Crystal  Space group  System  lab value  Functional  Remark  Result
NaCl-type ThN  -  -  -  r2SCAN  -  width of the clear window above the lowest plasmon 0.00 eV; width of the hyperbolic range of photon energy 0.00 eV; chroma C* 49; lightness L* 80; redness a* -7; yellowness b* 49
MoIr3  P63/mmc  -  -  r2SCAN  -  formation energy -0.36 eV per atom
tetragonal Sm2TlH2(105) slab  I4/mmm  -  -  r2SCAN  -  work function 3.36 eV
BaO3  Aea2  (010) surface  -  r2SCAN+rVV10  -  surface energy 0.51 J/m²
hexagonal LuFe6Sn6  P6/mmm  -  -  r2SCAN  -  density 9.01 g/cm³; energy above competing phases 59 meV/atom; cohesive energy 4.05 eV/atom; states at Fermi level 0.42 per eV per atom
cubic AuSbAs(100) slab  P213  -  -  r2SCAN  -  surface energy 0.41 J/m²
orthorhombic Sr2Ge  Pnma  -  volume 33.67 Å³/atom (diffraction)  r2SCAN  -  volume 33.6 Å³ per atom
wurtzite InP  P63mc  -  InP (F-43m): formation enthalpy -75 kJ/mol (298 K, thermochemical tables)  HSE06  -  formation energy -0.33 eV per atom
cubic NbN  Fm-3m  -  -  G₀W₀@r2SCAN  -  lifetime of electrons at 2 eV by G0W0 4.4 fs; inelastic mean free path of electrons at 2 eV by G0W0 2.2 nm; inelastic mean free path of electrons at 5 eV by G0W0 0.99 nm; lifetime of holes at 2 eV by G0W0 5.3 fs; inelastic mean free path of holes at 2 eV by G0W0 5.1 nm
sphalerite ZnTe  -  -  static permittivity 10.1 (zincblende, single crystal)  r2SCAN+rVV10  -  static dielectric constant 10.3
cubic Hf2Mn  Fd-3m  -  -  r2SCAN  -  magnetic moment 0.00 μB per atom
tetragonal Zr4AgIn3  I4/mmm  -  -  r2SCAN  -  mean ε2 of the transitions between bands from 800 to 2500 nm 30.6; mean absorption of a small sphere in water from 700 to 1350 nm 6.9 μm² per μm³; mean absorption of a small sphere in water from 400 to 700 nm 16.0 μm² per μm³
monoclinic LiTlCdSe3  Cm  -  -  r2SCAN+rVV10  -  density 5.68 g/cm³; energy above competing phases 5 meV/atom; cohesive energy 2.94 eV/atom
orthorhombic RbSn3As3  Pnma  temperature: 900, bands: hse06, carriers: holes, doping: 19  -  AMSET without the carriers' screening of phonons (r2SCAN's bands fitted to HSE06's, with spin-orbit coupling)  -  Seebeck coefficient with 10¹⁹ holes per cm³ at 900 K by AMSET 426 μV/K; peak power factor with holes at 900 K by AMSET 8.9 μW/(cm K²); peak power factor with holes at 900 K by AMSET along the best axis 22.8 μW/(cm K²); ratio of the best axis's peak power factor with holes at 900 K by AMSET to the worst axis's at that doping 11.3; peak figure of merit with holes at 900 K for an assumed lattice 0.59
tetragonal LiCuIn2Te4  I-4  -  -  strained cells' stresses (r2SCAN)  -  longitudinal modulus, as AMSET was given it 58 GPa
C15 CaPt2  -  -  -  r2SCAN  -  volume 18.6 Å³ per atom
monoclinic Tl2CeCu2S4  C2/m  wavelength: 850, thickness: 1500, diameter: 30, bias: 3, gap: HSE06, bands: hse06  -  a photodiode's simulation (drift-diffusion, with HSE06's gap and carriers and r2SCAN's spectrum)  for evenly absorbed light, since the calculation absorbs none  photodiode bandwidth 0.0411 GHz; saturation current density 17.5 A/cm²
Zn3V2O8  Cmce  -  band gap 2.96 eV (powder, UV-vis absorption edge with integrating sphere), density 5000 kg/m³  HSE06  -  calculated least direct gap 4.60 eV; density 4.86 g/cm³; energy above competing phases 29 meV/atom
MnFe2Sn3  Cmmm  -  -  Meep, on r2SCAN  -  wire-grid extinction ratio at 365 nm 23.3 dB; wire-grid transmittance at 365 nm 65 %
orthorhombic La3Ni2Si3  Cmcm  -  -  r2SCAN  -  formation energy -0.72 eV per atom
orthorhombic In2AlN3  Cmc21  -  -  r2SCAN+rVV10  -  calculated band gap 1.35 eV
tetragonal W5Si3(100) slab  I4/mcm  -  -  r2SCAN  -  work function 4.30 eV
monoclinic CaGa6Te10  C2  -  -  DD-r2SCANH with spin-orbit coupling  -  calculated band gap 1.61 eV
rhombohedral Mg2NiWO6  R3  -  -  r2SCAN+U+rVV10  -  bulk modulus 174 GPa